According to QSGW with the vertex, aluminum antimonate (AlSbO₄) (#109) has a band gap by QSGW with the vertex of 5.10 eV and a least direct gap by QSGW with the vertex of 5.10 eV.
At the QSGW with the vertex level, rhombohedral barium titanate shows a band gap by QSGW with the vertex of 4.74 eV and a least direct gap by QSGW with the vertex of 5.15 eV. Experiment gives BaTiO3 (P4mm) a band gap of 3.3 eV (n-type). Experiment gives BaTiO3 (tetragonal, P4mm) a smallest direct gap of 3.05 eV (single crystal, 298 K, from k^2 extrapolation, optical absorption edge).
At the QSGW with the vertex level, 1T-hafnium disulfide (#164) shows a band gap by QSGW with the vertex of 1.94 eV and a least direct gap by QSGW with the vertex of 2.94 eV. Experimentally, it has a band gap of 2.01 eV (CdI2-type layered hexagonal, single crystal, 300 K, optical absorption).
At the QSGW with the vertex level, hafnium oxide (HfO₂) (#137) shows a band gap by QSGW with the vertex of 7.29 eV and a least direct gap by QSGW with the vertex of 7.37 eV. In the lab, HfO2 (monoclinic, P21/c) shows a band gap of 5.7 eV and a smallest direct gap of 5.61 eV (powder, 300 K, diffuse reflectance).
According to QSGW with the vertex, rutile titanium dioxide (#136) has a band gap by QSGW with the vertex of 3.79 eV and a least direct gap by QSGW with the vertex of 3.84 eV. In the lab, it shows a band gap of 3.1 eV (rutile, nominal reported gap) and a smallest direct gap of 3.2 eV (rutile).
At the QSGW with the vertex level, aluminum nitride (AlN) (#216) shows a band gap by QSGW with the vertex of 5.78 eV and a least direct gap by QSGW with the vertex of 6.56 eV. Experiment gives it a band gap of 5.4 eV (zincblende, 298 K). Experiment gives AlN (F-43m) a smallest direct gap of 5.93 eV (film, spectroscopic ellipsometry).
According to QSGW with the vertex, CaSnO₂H₂S₂ (#164) has a band gap by QSGW with the vertex of 3.27 eV and a least direct gap by QSGW with the vertex of 3.56 eV.
According to QSGW with the vertex, Ba3SiO (P63/m) has a band gap by QSGW with the vertex of 1.23 eV and a least direct gap by QSGW with the vertex of 1.23 eV. Experimentally, Ba3SiO (orthorhombic inverse perovskite, Pnma) has a band gap of 0.62 eV (ceramic, 300 K, diffuse reflectance).
According to QSGW with the vertex, Cd₄SeS₃ (#121) has a band gap by QSGW with the vertex of 2.36 eV and a least direct gap by QSGW with the vertex of 2.36 eV.
At the QSGW with the vertex level, Y₃AsN₄ (#160) shows a band gap by QSGW with the vertex of 1.44 eV and a least direct gap by QSGW with the vertex of 2.39 eV.
At the QSGW with the vertex level, BONH2 (Cc) shows a band gap by QSGW with the vertex of 9.54 eV and a least direct gap by QSGW with the vertex of 9.54 eV.
According to QSGW with the vertex, RhIrSe3 (R-3) has a band gap by QSGW with the vertex of 0.41 eV and a least direct gap by QSGW with the vertex of 0.80 eV.
According to QSGW with the vertex, BN (F-43m) has a band gap by QSGW with the vertex of 6.95 eV and a least direct gap by QSGW with the vertex of 11.96 eV. As measured, it has a band gap of 6.36 eV (cubic, indirect). As measured, BN (hexagonal (layered), P63/mmc) has a smallest direct gap of 6.42 eV (film, 300 K, photocurrent excitation spectroscopy).
According to QSGW with the vertex, α-germanium selenide has a band gap by QSGW with the vertex of 1.64 eV and a least direct gap by QSGW with the vertex of 1.64 eV. Experiment gives it a band gap of 1.14 eV (orthorhombic, single crystal) and a smallest direct gap of 1.15 eV (single crystal, room-temperature absorption).
At the QSGW with the vertex level, tellurium dioxide (TeO₂) (#29) shows a band gap by QSGW with the vertex of 4.41 eV and a least direct gap by QSGW with the vertex of 4.70 eV. As measured, TeO2 (P41212) has an optical gap of 3.5 eV. As measured, TeO2 (alpha-TeO2 (paratellurite), P41212) has a smallest direct gap of 3.79 eV (powder, diffuse reflectance spectroscopy).
At the QSGW with the vertex level, Al₄GaAs₅ (#82) shows a band gap by QSGW with the vertex of 2.56 eV and a least direct gap by QSGW with the vertex of 2.90 eV.